Computed values

ordered Mg0.25Cd0.625Hg0.125Te in No. 8, neutral tellurium monovacancy (site 4 of 6), 32-atom cell by HSE06 -> theoretical largest eigenvalue gap in the neighborhood of the Fermi level 1.355 eV, theoretical energy gap between occupied and unoccupied states 1.355 eV
strontium bismuth oxide SrBi2O4 in No. 12, zirconium atom occupying a bismuth lattice site (site 2 of 2), 1 in 8 by HSE06+D3(BJ) (remark: doubtful: a hybrid seldom loses a moment, so this one has probably kept a false state from its start) -> theoretical largest eigenvalue gap in the neighborhood of the Fermi level 2.651 eV, theoretical energy gap between occupied and unoccupied states 0.000 eV, net magnetic moment of the simulation cell (spin only) 0.000 μ_B, largest local magnetic moment (spin contribution) 0.000 μ_B
Cs3SO4F in No. 215, neutral oxygen monovacancy, 36-atom cell by r2SCAN+rVV10 -> theoretical largest eigenvalue gap in the neighborhood of the Fermi level 3.913 eV, theoretical energy gap between occupied and unoccupied states 3.913 eV
fergusonite YNbO4 in C2/c by DD-RSH-CAM -> theoretical largest eigenvalue gap in the neighborhood of the Fermi level 6.582 eV, theoretical energy gap between occupied and unoccupied states 6.582 eV [measured: band gap 4.55 eV (monoclinic fergusonite, powder, UV-vis diffuse reflectance)]
ordered Hg0.25Zn0.75Se in No. 156, silver atom occupying a mercury lattice site, 1 in 4 by r2SCAN (remark: doubtful: the moment doesn't fit the electron count, so bands are partly filled on this k-mesh) -> theoretical largest eigenvalue gap in the neighborhood of the Fermi level 0.694 eV, theoretical energy gap between occupied and unoccupied states 0.000 eV
Al3PAs2 in No. 6 by r2SCAN -> theoretical largest eigenvalue gap in the neighborhood of the Fermi level 1.766 eV, theoretical energy gap between occupied and unoccupied states 1.766 eV
PdO2F2 in No. 2 by LDA -> theoretical largest eigenvalue gap in the neighborhood of the Fermi level 0.917 eV, theoretical energy gap between occupied and unoccupied states 0.917 eV
Cs2PdI2Br4 in I4/mmm by HSE06 -> theoretical largest eigenvalue gap in the neighborhood of the Fermi level 1.483 eV, theoretical energy gap between occupied and unoccupied states 1.483 eV
ordered In0.25Ga0.625Al0.125P in No. 156, neutral antisite indium on the gallium sublattice (site 3 of 5), 48-atom cell by DD-r2SCANH -> theoretical largest eigenvalue gap in the neighborhood of the Fermi level 1.693 eV, theoretical energy gap between occupied and unoccupied states 1.693 eV
ZrTiSnS6, sheet by HSE06 -> theoretical largest eigenvalue gap in the neighborhood of the Fermi level 1.406 eV, theoretical energy gap between occupied and unoccupied states 1.406 eV
Se36S17I in C2 by LDA (remark: doubtful: the moment doesn't fit the electron count, so bands are partly filled on this k-mesh) -> theoretical largest eigenvalue gap in the neighborhood of the Fermi level 0.680 eV, theoretical energy gap between occupied and unoccupied states 0.000 eV
mullite-type Fe4Bi2O9, magnesium atom occupying a bismuth lattice site, 1 in 4 by HISS (remark: not the ground state; doubtful) -> theoretical largest eigenvalue gap in the neighborhood of the Fermi level 1.735 eV [measured: undoped Fe4Bi2O9 (Pbam): band gap 2.1 eV (approximate value)]